Computed values

We ran HSEsol on Ba16CuAl6NbSb8S40 (P1) and found that its volume per atom is 26.3 Å^3/atom.
We ran r2SCAN on hexagonal Y-Pt-Sn compound YPt2Sn (P6_3/mmc, No. 194) and found that its total magnetic moment per atom is 0.00 Bohr magnetons per atom.
When tetragonal Pb2NiF6 (lead nickel fluoride) (P4_2/ncm, No. 138) is calculated with r2SCAN+U+rVV10, the maximum magnetic moment on an individual atom is 1.73 μ_B, the μ_0M_s is 0.00 T and the energy gain of the FM state over the most stable alternative spin configuration is -46 meV per magnetic atom.
When monoclinic O5SbV (Cc, No. 9) is calculated with r2SCAN+U, the computed minimum vertical gap between the valence and conduction bands is 2.46 eV.
We ran r2SCAN on monoclinic Co-Al compound Co2Al9 (P2_1/c, No. 14) and found that its D_calc is 3.71 g/cm³, its energy relative to the most stable decomposition products is -17 meV per atom, its cohesive energy is 4.08 eV per atom and its total density of states (TDOS) at EF is 0.23 per eV per atom. Measurements on it find a density of 3.572 g/cm³ (X-ray) and a cohesive energy of 3.88 eV per atom (derived from measured elemental cohesive energies and formation heat).
We ran DD-r2SCANH on trigonal Al2C11O6Sc2Si11 (P3m1, No. 156) and found that its computed band gap is 3.03 eV.
We ran r2SCAN on triclinic BiO6Sb3 (P-1, No. 2) and found that its heat of formation is -1.38 eV per atom.
We ran an optimally tuned hybrid on alpha-lithium aluminate (R-3m, No. 166) and found that its computed band gap is 10.28 eV.
We ran r2SCAN+rVV10 on orthorhombic AsCsS6 (Pmn2_1, No. 31) and found that its volume per atom is 28.6 Å^3/atom.
When orthorhombic Ba4Cu5Nd2O14Ta (Pmm2, No. 25) is calculated with r2SCAN, the volume per atom is 14.3 Å^3/atom.
We ran r2SCAN+U on orthorhombic Bi2Mg8O11 (bismuth magnesium oxide) (Aem2, No. 39) and found that its volume per atom is 11.2 Å^3/atom.
We ran r2SCAN+rVV10 on rhombohedral Sc2Te3 (scandium(III) telluride) (R-3c, No. 167) and found that its volume per atom is 30.1 Å^3/atom. When Sc2Te3 (Fddd) is measured, the volume is 29.41 Å³/atom (298 K, diffraction).
We ran r2SCAN+rVV10 on trigonal CsLi3Ba4As3 (cesium lithium barium arsenide) (P3m1, No. 156) (remark: the magnetic order is undecided) and found that its total magnetic moment per atom is 0.10 Bohr magnetons per atom.
When orthorhombic Rh-Au-Hg-Cd compound Rh2Au2Hg2Cd3 (Cmmm, No. 65) is calculated with PBEsol, the shear modulus G is 25 GPa and the E is 71 GPa.
We ran r2SCAN on trigonal Cu3HILa4Si3 (P3m1, No. 156) and found that its weighted surface energy of the Wulff shape is 0.57 J/m², its percentage area of the main crystallographic form in the equilibrium habit is 60 %, its flatness of the equilibrium crystal shape is 3.22, its elongation ratio of the Wulff shape is 1, its sphericity of the Wulff shape is 0.73 and its E_f of a 5 nm nanoparticle is -0.662 eV per atom.
We ran r2SCAN on tetragonal Cd2P4SiSn (I-4, No. 82) and found that its heat of formation is -0.23 eV per atom.
When Zn3Al6SiP4Se8 (I-42m) is calculated with r2SCAN, the shear modulus G is 35 GPa and the E is 89 GPa.
When monoclinic Cu3PSSe3 (Cm, No. 8) is calculated with r2SCAN, the bulk modulus K is 76 GPa.
We ran r2SCAN on a (101)-oriented surface of orthorhombic Ni2B (dinickel boride) (Cmce, No. 64) (no spin) and found that its work function φ is 4.71 eV.
We ran HSE06 on monoclinic Ag3Al2BO12Si3 (C2, No. 5) and found that its heat of formation is -2.31 eV per atom.
We ran r2SCAN+rVV10 on rhombohedral Zr-Ru-Bi compound Zr3Ru4Bi (R-3m, No. 166) and found that its total magnetic moment per atom is 0.12 Bohr magnetons per atom.
When trigonal AsBeBrCl2Mg2 (P-3m1, No. 164) is calculated with r2SCAN, the D_calc is 3.10 g/cm³, the energy relative to the most stable decomposition products is 14 meV per atom and the cohesive energy is 3.43 eV per atom.
When orthorhombic Ir2S3Te (Pnma, No. 62) is calculated with r2SCAN+rVV10, the volume per atom is 18.9 Å^3/atom.
When tetragonal Ru5Al7Si (ruthenium aluminum silicide) (I4mm, No. 107) is calculated with r2SCAN, from the Fermi surface, the mean intraband plasma frequency is 2.58 eV.
When a (321)-oriented surface of tetragonal Sr-Au-Zn compound SrAu4Zn2 (I4/mmm, No. 139) is calculated with r2SCAN, the surface formation energy is 0.76 J/m².
When tetragonal KTbCl4 (potassium terbium chloride) (P4/nbm, No. 125) is calculated with r2SCAN+rVV10, without spin-orbit coupling, averaged at 300 K, over all directions, the average effective mass of holes is 3.44 mₑ.
When hexagonal Br3LiPb3Se4Si (P6_3, No. 173) is calculated with DD-RSH-CAM with spin-orbit coupling, the computed lowest direct band-to-band transition energy minus band gap in DD-RSH-CAM is 0.14 eV.
When a (211)-oriented surface of cubic KMoO3 (potassium molybdenum oxide) (Pm-3m, No. 221) is calculated with r2SCAN+rVV10, the surface formation energy is 1.18 J/m².
When hexagonal MgMn6Sn4Si2 (magnesium manganese tin silicide) (P6/mmm, No. 191) is calculated with r2SCAN, the heat of formation is -0.12 eV per atom.
We ran r2SCAN on a (310)-oriented surface of tetragonal Zr2TiSi2 (zirconium titanium silicide) (P4/mbm, No. 127) and found that its work function φ is 3.87 eV.
When orthorhombic WFeSi (tungsten iron silicide) (Ama2, No. 40) is calculated with r2SCAN, the D_calc is 12.11 g/cm³, the energy relative to the most stable decomposition products is -61 meV per atom, the cohesive energy is 6.03 eV per atom and the total density of states (TDOS) at EF is 0.48 per eV per atom.
When a neutral O vacancy in Pb2HfO6 (Pbcn) (O-rich) is calculated with r2SCAN, the energy of formation is 2.09 eV.